DFT results

Compound; Space group; System; Theory; Remark; Calculated smallest direct gap [eV]; expt.
Mg₂AsI; No. 160; (112̄0) surface, d_slab = 4.4 Å; HSE; -; 2.853; -
sphalerite (ZnS); -; (110) surface, d_slab = 3.9 Å; HSE06@PBE; -; 4.014; bulk ZnS (sphalerite, F-43m): band gap = 3.6 eV (at Γ)
SrCl₂; -; slab model of the (010) surface, around 13 angstroms thick, outermost chlorine swapped out for bromine; GGA-PBE; -; 4.542; -
AlAgLi₂N₂; No. 31; -; GGA-PBE; -; 0.438; -
C; Fd-3m; (111) surface, 4.1 Å film, hydrogen-capped; HSE; -; 3.838; bulk C (Fd-3m): smallest direct gap = 7.3 eV (ultraviolet reflectance with Kramers-Kronig analysis)
MgZnO2; P3m1; (11-20) surface, 9.9 Å film; HSE06@PBE; -; 3.750; MgZnO2 (alloy, P63mc): band gap = 4.5 eV (film)
InGaSSe; R3m; sheet, 3 layers; LDA; -; 0.924; -
K2CdZnBi2; P-6m2; (11-20) surface, 7.2 Å film; GGA-PBEsol; -; 0.227; -
GaAl2N3; -; (010) film, about 14 Å thick ({110} on the underlying cubic axes), with In for the outermost Al; GGA-PBE; -; 0.333; -
ZrHfS₄; No. 12; nanosheet, layer count 1; LDA; -; 0.903; -
CuPt-ordered Ga2PAs; R3m; -; HSE06@PBE; -; 1.805; GaP0.5As0.5 (alloy, F-43m): smallest direct gap = 2.04 eV (polycrystal, 1e+17 carriers per cm³, 300 K, electroreflectance)
TiO₂(B); No. 12; -; RPBE; -; 2.984; TiO2 (anatase, I41/amd): smallest direct gap = 3.5 eV
Ga₂NP; No. 31; (100) surface, d_slab = 7.0 Å; HSE; -; 2.963; -
TaAlO₄; -; slab model of the (001) surface, around 10 angstroms thick, outermost oxygen swapped out for tellurium; HSEsol; -; 0.638; -
AlInN₂; No. 156; (112̄0) surface, d_slab = 5.0 Å; GGA-PBE; -; 0.763; Al0.5In0.5N (alloy, wurtzite, P63mc): optical gap = 2.56 eV (film, sputtered on sapphire, degenerate n-type 10^20-10^21 cm-3, Burstein-Moss shifted)
ZrHfO4; P2/c; (001) surface, 7.9 Å film; GGA-PBEsol; -; 3.451; -
InScN₂; No. 123; (110) surface, d_slab = 9.1 Å; HSE; -; 1.628; -
ZnMg₂STe₂; No. 156; -; GGA-PBE; -; 0.577; -
Mg2AsCl; R3m; (11-20) surface, 10.9 Å film; HSE; -; 1.445; -
half-Heusler SnAuLu; -; -; r²SCAN+D3(BJ); doubtful: the gap is so narrow that the bands may be crossed or inverted; 1.244; -
Zr₄HfSe₁₀; No. 166; (101̄1) surface, d_slab = 8.5 Å; r²SCAN+SOC; -; 0.623; -
InAs; -; (110) film, about 9 Å thick, with N for the outermost As; PBE+D4; -; 0.165; -
WTeS; No. 12; nanosheet, layer count 1; rev-vdW-DF2; -; 1.441; -
polar orthorhombic ZrO₂; -; -; GGA-PBEsol; -; 3.941; ZrO2 (monoclinic, P21/c): smallest direct gap = 5.3 eV (electron energy loss spectroscopy)